DFT results

ScGaAl2N4 in Pm, -1% biaxial strain in the (100) plane by PBEsol on HSE06 bands with spin–orbit coupling => electron mobility at 300 K (mean over directions) 592.8 cm²/(V s), electron mobility at 300 K (in the strained plane, on average) 719.6 cm²/(V s), electron mobility at 300 K (normal to the strained plane) 339.1 cm²/(V s)
ordered In0.2Al0.8P0.4As0.6 in R3m by PBEsol (remark: without LO-TO splitting) => top optical phonon 432 cm⁻¹
Mg5O2Te3 in I-4m2 by HSE06 => lowest optical phonon at the zone centre (negative if imaginary) 20.01 cm⁻¹
ordered Sc0.5Al0.5N in P3m1 by rSCAN (remark: doubtful) => hole mass (harmonic mean over directions) 4.213 m_e
SiO2 (silica) in C222_1, +1.5% [001] uniaxial strain by BKS (force field) => volume 15 Å³ per atom [expt.: unstrained SiO2 (C2221): volume = 15.08 Å³/atom (diffraction)]
wurtzite boron phosphide, (0001) plane strained biaxially by -2% by PBEsol => volume 11 Å³ per atom [expt.: unstrained BP (F-43m): volume = 11.77 Å³/atom (diffraction)]
ordered Sn0.125Si0.875 in Cmm2 by PET-OMAD-S (machine-learned potential) => bulk modulus 73 GPa
ordered ZrSe0.75S1.25 in Cm by vdW-DF2 => mean electron mass 0.52 electron masses
Pb2Zn3Se3Te2 in R3m by PBEsol (remark: doubtful: the gap is so narrow that the bands may be inverted) => mean electron mass 0.51 electron masses
ordered In0.5Ga0.5As0.75Sb0.25 in P3m1, +1.6% [1-100] uniaxial strain by SG4 (remark: without LO-TO splitting) => top optical phonon 246 cm⁻¹
2H-cuprous aluminate, (11-20) plane strained biaxially by -1.2% by r²SCAN => lattice constant a 2.824 Å, lattice constant c 11.16 Å, density 5.229 g/cm³, mean distance to the nearest neighbour 1.850 Å, shortest distance from O to its first shell of neighbours 1.839 Å, longest distance from O to its first shell of neighbours 1.901 Å [expt.: unstrained CuAlO2 (delafossite, 2H, P63/mmc): a = 2.863, c = 11.314 Å; unstrained CuAlO2 (rhombohedral, R-3m): density = 5.104 g/cm³ (X-ray)]
Zr3S2Se4 in R3 by GFN1-xTB (tight binding) (remark: doubtful: it relaxed to a cell whose proportions differ from the given one's by over 8%) => lowest optical phonon at the zone centre (negative if imaginary) 48.58 cm⁻¹
InZrHfN in P-3m1 by r²SCAN+D3(BJ)-ATM => energy of formation -1.2 eV per atom
ordered CuIn0.5Ga0.5O2 in P2/m by LDA (remark: doubtful) => hole mass (harmonic mean over directions) 1.127 m_e
Ag4SrSb2 in R-3m, +3% [11-20] uniaxial strain by HSE06 => volume 24 Å³ per atom [expt.: unstrained Ag4SrSb2 (R-3m): volume = 23.19 Å³/atom (295 K, diffraction)]
Ba3As2P4N8O6 in P-1, +2.4% uniaxial strain along [001] by r²SCANh => calculated band gap 5.1 eV
full-Heusler TaFe2Al in Fm-3m, +2.4% biaxial strain in the (110) plane, other dimensions held by PET-OMat-S (machine-learned potential) => energy relative to the unstrained cell 22.87 meV/atom, mean in-plane stress, positive in tension 11.17 GPa
Ca2Rh3Ni in R-3m, +2% uniaxial strain along [1-100] by PBEsol => calculated band gap 0.0 eV
HfCo2Si2 in I4/mmm, (100) plane strained biaxially by +3% by PBEsol => volume 13 Å³ per atom
PtMo3Ta4 in Pmmm by SCAN+rVV10 => energy of formation -0.4 eV per atom
Ga2Cu2YLa in P-3m1 by HSE06 => calculated band gap 0.0 eV
MnZr2Ta in Immm, using the TaNb2Mn cell parameters by HISS => density of states within about 0.2 eV of the Fermi level 0.556 states/eV per atom, mean Fermi velocity 4.460 10⁵ m/s
ordered Zn0.5Hg0.5Te in P3m1, (11-20) plane strained biaxially by -3% by r²SCAN => volume 31 Å³ per atom
ordered Cd0.75Zn0.25Se0.75Te0.25 in P3m1 by r²SCAN => mean electron mass 0.10 electron masses
SnSi5 in P2/m by revM11 (remark: doubtful) => calculated smallest direct gap 4.443 eV
Mg4CsPAs2 in P4/mmm by vdW-DF3-opt1 (remark: without LO-TO splitting) => top optical phonon 319 cm⁻¹
HfAlSi in P3212 by PET-OMat-S (machine-learned potential) => energy of formation -0.3 eV per atom
In2Al3P5 in Imm2 by GFN1-xTB (tight binding) => lowest optical phonon at the zone centre (negative if imaginary) 51.78 cm⁻¹
AsPO4 in Cmcm by PBEsol => energy of formation -1.7 eV per atom
Ba2O in P4/nmm by r²SCAN+SOC => volume 42 Å³ per atom
AuPdPtHf in I-4m2 by PBEsol => lowest optical phonon at the zone centre (negative if imaginary) 109.4 cm⁻¹
BaSrMgIn in F-43m by PBEsol => bulk modulus 24 GPa